{"formula": "monoclinic intermetallic Ni3Fe2Co", "sg": "Cm, #8", "xc": "MEAM (force field)", "remark": "without LO-TO splitting", "maximum zone-center phonon frequency (no LO-TO splitting) [cm^-1]": 293}
{"formula": "rhombohedral Ba2ZnSO6", "sg": "R-3m, #166", "xc": "PET-MAD-S 1.6 (machine-learned potential)", "remark": "without LO-TO splitting", "maximum zone-center phonon frequency (no LO-TO splitting) [cm^-1]": 766}
{"formula": "trigonal intermetallic Pt2ZnGa2", "sg": "P-3m1, #164", "xc": "PBEsol", "remark": "without LO-TO splitting", "maximum zone-center phonon frequency (no LO-TO splitting) [cm^-1]": 224}
{"formula": "orthorhombic Zr4As3O", "sg": "Cmmm, #65", "xc": "SevenNet-l3i5 (machine-learned potential)", "remark": "without LO-TO splitting", "maximum zone-center phonon frequency (no LO-TO splitting) [cm^-1]": 400}
{"formula": "tetragonal intermetallic HfMn2Zn3", "sg": "P4/mmm, #123", "xc": "PET-OMat-S (machine-learned potential)", "remark": "not the ground state; without LO-TO splitting", "maximum zone-center phonon frequency (no LO-TO splitting) [cm^-1]": 213}
{"formula": "tetragonal GeBi2Te4", "sg": "I-4m2, #119", "xc": "GFN1-xTB (tight binding)", "remark": "without LO-TO splitting", "maximum zone-center phonon frequency (no LO-TO splitting) [cm^-1]": 148, "experiment": "GeBi2Te4 (R-3m): highest zone-centre phonon 152 cm⁻¹ (single crystal, 300 K, Raman scattering)"}
{"formula": "cubic intermetallic CaPb3", "sg": "Pm-3m, #221", "case": "under biaxial strain of -2% in the (001) plane", "xc": "PBEsol", "remark": "without LO-TO splitting", "maximum zone-center phonon frequency (no LO-TO splitting) [cm^-1]": 161}
{"formula": "cubic intermetallic Cr3Ni", "sg": "Pm-3n, #223", "xc": "MEAM (force field)", "remark": "without LO-TO splitting", "maximum zone-center phonon frequency (no LO-TO splitting) [cm^-1]": 440}
{"formula": "cubic intermetallic Ta6PdGa", "sg": "Pm-3, #200", "xc": "PET-OMat-S (machine-learned potential)", "remark": "without LO-TO splitting", "maximum zone-center phonon frequency (no LO-TO splitting) [cm^-1]": 231}
{"formula": "orthorhombic silver iron tin selenide AgFeSnSe4", "sg": "Imma, #74", "xc": "PBEsol", "remark": "without LO-TO splitting", "maximum zone-center phonon frequency (no LO-TO splitting) [cm^-1]": 256}
{"formula": "monoclinic intermetallic Zr4Co4AlSn", "sg": "C2/m, #12", "xc": "MACE-MPA-0 (machine-learned potential)", "remark": "without LO-TO splitting", "maximum zone-center phonon frequency (no LO-TO splitting) [cm^-1]": 350}
{"formula": "InGaAlN3", "sg": "P3m1", "xc": "r2SCAN", "remark": "without LO-TO splitting", "maximum zone-center phonon frequency (no LO-TO splitting) [cm^-1]": 764}
{"formula": "cubic intermetallic MoMg6", "sg": "Fm-3m, #225", "xc": "PBEsol", "remark": "without LO-TO splitting", "maximum zone-center phonon frequency (no LO-TO splitting) [cm^-1]": 363}
{"formula": "tetragonal MgB2GeN4", "sg": "I-42m, #121", "xc": "SG4", "remark": "without LO-TO splitting", "maximum zone-center phonon frequency (no LO-TO splitting) [cm^-1]": 927}
{"formula": "Ba2UMgS6", "sg": "Fm-3m", "xc": "SevenNet-l3i5 (machine-learned potential)", "remark": "without LO-TO splitting", "maximum zone-center phonon frequency (no LO-TO splitting) [cm^-1]": 374}
{"formula": "monoclinic bis(methylammonium) hexafluorosilicate", "sg": "C2/c, #15", "xc": "HSE06+D3(BJ)", "remark": "without LO-TO splitting", "maximum zone-center phonon frequency (no LO-TO splitting) [cm^-1]": 3434}
{"formula": "rhombohedral Au3TaS3Te", "sg": "R3m, #160", "xc": "MACE-MPA-0 (machine-learned potential)", "remark": "without LO-TO splitting", "maximum zone-center phonon frequency (no LO-TO splitting) [cm^-1]": 314}
{"formula": "tetragonal intermetallic MnCo3Pd2Ni2", "sg": "P-4m2, #115", "xc": "PET-OMat-S (machine-learned potential)", "remark": "without LO-TO splitting", "maximum zone-center phonon frequency (no LO-TO splitting) [cm^-1]": 249}
{"formula": "Ta2Hf3CrN6", "sg": "C2/m", "xc": "PET-OMat-S (machine-learned potential)", "remark": "without LO-TO splitting", "maximum zone-center phonon frequency (no LO-TO splitting) [cm^-1]": 569}
{"formula": "SrPdSn2", "sg": "Cmcm", "xc": "PBEsol", "remark": "without LO-TO splitting", "maximum zone-center phonon frequency (no LO-TO splitting) [cm^-1]": 199}
{"formula": "trigonal scandium silver selenide ScAgSe2", "sg": "P3m1, #156", "xc": "PBEsol", "remark": "without LO-TO splitting", "maximum zone-center phonon frequency (no LO-TO splitting) [cm^-1]": 258}
{"formula": "tetragonal intermetallic Ni4PtAl3", "sg": "P4/mmm, #123", "xc": "PET-OMat-S (machine-learned potential)", "remark": "without LO-TO splitting", "maximum zone-center phonon frequency (no LO-TO splitting) [cm^-1]": 405}
{"formula": "alpha-elemental magnesium", "case": "under biaxial strain of +1% in the (0001) plane", "xc": "LDA", "remark": "doubtful: the k-mesh, or the interpolation on it, may be too coarse; without LO-TO splitting", "maximum zone-center phonon frequency (no LO-TO splitting) [cm^-1]": 258, "experiment": "unstrained Mg (hcp, P63/mmc): highest zone-centre phonon 7.23 THz (290 K, Γ3+ mode, from force-constant fit to measured phonon data)"}
{"formula": "monoclinic Cd2LuSbO6", "sg": "C2/m, #12", "xc": "MACE-MPA-0 (machine-learned potential)", "remark": "without LO-TO splitting", "maximum zone-center phonon frequency (no LO-TO splitting) [cm^-1]": 693}
{"formula": "Ga2Al4As3Sb3", "sg": "P3m1", "xc": "PBEsol", "remark": "without LO-TO splitting", "maximum zone-center phonon frequency (no LO-TO splitting) [cm^-1]": 358}
{"formula": "monoclinic C13H11Br2N2Sb", "sg": "Cm, #8", "xc": "r2SCAN", "remark": "without LO-TO splitting", "maximum zone-center phonon frequency (no LO-TO splitting) [cm^-1]": 3203}
{"formula": "Mg2CdCl6", "sg": "C2/m", "xc": "PET-OMat-S+D3(BJ) (machine-learned potential)", "remark": "without LO-TO splitting", "maximum zone-center phonon frequency (no LO-TO splitting) [cm^-1]": 330}
{"formula": "orthorhombic intermetallic Hf3NbRu3Co", "sg": "Amm2, #38", "xc": "MACE-MPA-0 (machine-learned potential)", "remark": "without LO-TO splitting", "maximum zone-center phonon frequency (no LO-TO splitting) [cm^-1]": 200}
{"formula": "LaGa2", "sg": "P6/mmm", "xc": "HSE06", "remark": "without LO-TO splitting", "maximum zone-center phonon frequency (no LO-TO splitting) [cm^-1]": 249}
{"formula": "tetragonal Mn2Zr2CSn2", "sg": "I4/mmm, #139", "xc": "r2SCAN", "remark": "doubtful; without LO-TO splitting", "maximum zone-center phonon frequency (no LO-TO splitting) [cm^-1]": 567}
{"formula": "KNaMnCl6", "sg": "P312", "xc": "PBEsol", "remark": "without LO-TO splitting", "maximum zone-center phonon frequency (no LO-TO splitting) [cm^-1]": 339}
{"formula": "hexagonal zirconium scandium phosphide ZrScP4", "sg": "P6/mmm, #191", "xc": "PET-OMAD-S (machine-learned potential)", "remark": "without LO-TO splitting", "maximum zone-center phonon frequency (no LO-TO splitting) [cm^-1]": 240}